Calculated properties

r²SCAN gives TaZr2C2N (P3m1) (at the lattice parameters of HfZr2C2N) a ρλ along the c-axis of 20.36 10⁻¹⁶ Ω m².

In experiments on YSe (Fm-3m), the volume is 23.76 Å³/atom (diffraction). PET-OMat-S (machine-learned potential) predicts that B1 YSe has a V/N of 24.0 A^3/atom.